Simulation summary

Within HSEsol, the (100) face of LaAg2Al2 [No. 129] (slab thickness = 13.2 Å) is found to have a theoretical band gap of 0.0 eV.
The (100) face of LaAu2GaSn [No. 129] (slab thickness = 4.5 Å) was studied in r²SCAN+SOC, where its theoretical band gap equals 0.0 eV.
The (11-20) face of HfZrAsP [No. 160] (slab thickness = 7.3 Å) was studied in hybrid DFT (HSE06), where its theoretical band gap equals 0.0 eV.
Within DFT (PBEsol), the (110) face of CoAu5 [No. 123] (slab thickness = 8.1 Å) is found to have a theoretical band gap of 0.0 eV.
A (110) slab of HfZr2Ag (thickness of about 9 Å, with substitution of the outermost Zr by Ti) was studied in hybrid DFT (HSE06), where its theoretical band gap equals 0.0 eV.
Within WC, Mn2Ga2Si [No. 164] is found to have a theoretical band gap of 0.0 eV.
The (111) surface of Li2PtH6 [Fm-3m] (7.6 Å film) was studied in HISS, where its theoretical band gap equals 4.9 eV.
The (110) face of Hf2TaNi [No. 123] (slab thickness = 6.6 Å) was studied in DFT (r2SCAN), where its theoretical band gap equals 0.0 eV.
Ba2SrIn3Sn3H3 [No. 146] was studied in hybrid DFT (HSE06), where its theoretical band gap equals 0.9 eV.
The (11-20) face of CdHg4Se2Te3 [No. 160] (slab thickness = 9.0 Å) was studied in DFT (PBEsol), where its theoretical band gap equals 0.7 eV.
The (001) face of Co8Al [No. 139] (slab thickness = 3.5 Å) was studied in DFT (r2SCAN), where its theoretical band gap equals 0.0 eV.
Within HSE12, the (11-20) face of BaIrGa2 [No. 166] (slab thickness = 8.6 Å) is found to have a theoretical band gap of 0.0 eV.
Within hybrid DFT (HSE06), the (001) face of Ag2ClF2 [No. 70] (slab thickness = 4.7 Å) is found to have a theoretical band gap of 0.0 eV.
Within HISS, the (010) face of LaYIrGa [No. 38] (slab thickness = 8.3 Å) is found to have a theoretical band gap of 0.0 eV.
The (010) face of InAuZrTe3 [No. 11] (slab thickness = 8.1 Å) was studied in hybrid DFT (HSE06), where its theoretical band gap equals 1.0 eV.
HfIrCoIn [No. 216] was studied in DFT (LDA), where its theoretical band gap equals 0.0 eV.
MgCd8 [No. 139] was studied in hybrid DFT (HSE06), where its theoretical band gap equals 0.0 eV.
Within DFT (PBEsol), antiperovskite Cu4N is found to have a theoretical band gap of 0.0 eV.
The (010) face of In2GaAl2As5 [No. 44] (slab thickness = 6.2 Å) was studied in HISS+SOC, where its theoretical band gap equals 1.0 eV.
The (10-10) face of La6In2Sb [No. 189] (slab thickness = 22.6 Å) was studied in DFT (r2SCAN), where its theoretical band gap equals 0.0 eV.
Cu3SbTe3S [No. 8] was studied in GAM, where its theoretical band gap equals 0.0 eV.
The (100) face of BaPd2P4 [No. 139] (slab thickness = 3.4 Å) was studied in hybrid DFT (HSE06), where its theoretical band gap equals 0.0 eV.
SrMg5O6 [No. 12] was studied in hybrid DFT (HSE06), where its theoretical band gap equals 5.7 eV.
Within MN12-SX, ZrHf2Se3S3 [No. 8] is found to have a theoretical band gap of 1.6 eV.
Experimentally, bulk In (phase not stated) has a band gap of 0 eV (a metal, no gap). Within DFT (PBEsol), the (001) face of indium metal [No. 213] (slab thickness = 8.1 Å) is found to have a theoretical band gap of 0.0 eV.
The (010) face of Rb2H2Te [No. 15] (slab thickness = 8.9 Å) was studied in hybrid DFT (HSE06), where its theoretical band gap equals 2.8 eV.
Ga8S8Te3Se [No. 25] was studied in r²SCAN+D3(BJ), where its theoretical band gap equals 2.4 eV.
When bulk HfSe2 (P-3m1) is measured, the band gap is 1.1 eV. A two-dimensional crystal of hafnium(IV) selenide [No. 166] (number of layers: 1) was studied in r²SCAN+D3(BJ), where its theoretical band gap equals 1.0 eV.
Sr3Sn2GeF18 [No. 71] was studied in hybrid DFT (HSE06), where its theoretical band gap equals 8.0 eV.
The (100) face of MgCd4Se5 [No. 82] (slab thickness = 19.1 Å) was studied in hybrid DFT (HSE06), where its theoretical band gap equals 1.4 eV.
Experimentally, SnBr2 (Pnma) has a band gap of 3.4 eV (powder, 300 K, diffuse reflectance). Within r²SCAN+rVV10, tin dibromide [No. 164] is found to have a theoretical band gap of 2.1 eV.
Within HISS, MgTiN2 [No. 166] is found to have a theoretical band gap of 1.8 eV.